{"compound": "MgZn3O4", "space_group": "C2/m", "method": "SevenNet-l3i5 (machine-learned potential)", "average volume per atom [Å³ per atom]": 10.1}
{"compound": "ordered InSe0.75S0.25", "space_group": "P3m1, no. 156", "method": "PET-OMat-S+D3(BJ) (machine-learned potential)", "average volume per atom [Å³ per atom]": 28.6}
{"compound": "InBAsSb", "space_group": "Pm, no. 6", "method": "PBE", "average volume per atom [Å³ per atom]": 23.4}
{"compound": "Hg3K2Ge2S8", "space_group": "C2, no. 5", "system": "-3% uniaxial strain along [100]", "method": "CHGNet 0.3.0 (machine-learned potential)", "average volume per atom [Å³ per atom]": 27.9, "expt.": "unstrained Hg3K2Ge2S8 (C2): volume = 25.76 Å³/atom (293 K, diffraction)"}
{"compound": "SnZr2Sr3O9", "space_group": "P4/mmm, no. 123", "method": "SevenNet-l3i5 (machine-learned potential)", "average volume per atom [Å³ per atom]": 14.5}
{"compound": "Fe4B3", "space_group": "C2/c, no. 15", "method": "PET-OMat-S (machine-learned potential)", "average volume per atom [Å³ per atom]": 8.6}
{"compound": "Zn2NCl", "space_group": "P3m1, no. 156", "system": "+2% biaxial strain in the (0001) plane", "method": "PET-MAD-S 1.6+D3(BJ) (machine-learned potential)", "average volume per atom [Å³ per atom]": 16.7}
{"compound": "Hf3ZrO8", "space_group": "Amm2", "method": "SevenNet-0 (machine-learned potential)", "average volume per atom [Å³ per atom]": 11.4}
{"compound": "Sr4RuMnO8", "space_group": "Cmmm", "method": "PBE+U", "average volume per atom [Å³ per atom]": 14.2}
{"compound": "WTiC", "space_group": "P3m1, no. 156", "system": "at 10 GPa", "method": "RPBE", "average volume per atom [Å³ per atom]": 12.3}
{"compound": "GaAg2Sn", "space_group": "Fm-3m, no. 225", "system": "at 12 GPa", "method": "PBE", "average volume per atom [Å³ per atom]": 18.0}
{"compound": "InSc2Y2N5", "space_group": "Cm, no. 8", "method": "PBEsol", "average volume per atom [Å³ per atom]": 12.8}
{"compound": "YTi2Pb2Sb", "space_group": "P4mm", "system": "at 2 GPa", "method": "LDA", "average volume per atom [Å³ per atom]": 24.0}
{"compound": "TiW", "space_group": "Pm-3m", "system": "+1% biaxial strain in the (001) plane", "method": "r2SCAN", "average volume per atom [Å³ per atom]": 16.0}
{"compound": "monoclinic ZrO2", "system": "-1.5% biaxial strain in the (001) plane", "method": "PET-MAD-S 1.6+D3(BJ) (machine-learned potential)", "average volume per atom [Å³ per atom]": 11.5, "expt.": "unstrained ZrO2 (P21/c): volume = 11.70 Å³/atom (diffraction)"}
{"compound": "CoPdBiAs", "space_group": "Pmm2", "method": "PBEsol", "average volume per atom [Å³ per atom]": 17.7}
{"compound": "NbSc", "space_group": "R-3m, no. 166", "method": "PBE", "average volume per atom [Å³ per atom]": 20.4}
{"compound": "ordered Sn0.0625Ge0.0625Si0.875", "space_group": "P-42m, no. 111", "method": "PET-OMat-S (machine-learned potential)", "average volume per atom [Å³ per atom]": 21.4}
{"compound": "Sn3Ag2Au3Pd4", "space_group": "P-3m1, no. 164", "method": "PET-OMat-S (machine-learned potential)", "average volume per atom [Å³ per atom]": 18.1}
{"compound": "Au3Hf", "space_group": "R-3m, no. 166", "method": "PBEsol", "average volume per atom [Å³ per atom]": 17.9}
{"compound": "ordered Hg1.5Zn1.5P2", "space_group": "P-43m, no. 215", "method": "PET-OMat-S (machine-learned potential)", "average volume per atom [Å³ per atom]": 21.9}
{"compound": "PbRh", "space_group": "P63/mmc, no. 194", "method": "PBE", "average volume per atom [Å³ per atom]": 21.3, "expt.": "PbRh (P6/mmm): volume = 20.61 Å³/atom (diffraction)"}
{"compound": "WTiO5", "space_group": "Amm2, no. 38", "method": "vdW-DF-C09", "average volume per atom [Å³ per atom]": 12.9}
{"compound": "Sn4Mn6SmGe2", "space_group": "P6/mmm, no. 191", "method": "PBE", "average volume per atom [Å³ per atom]": 16.8}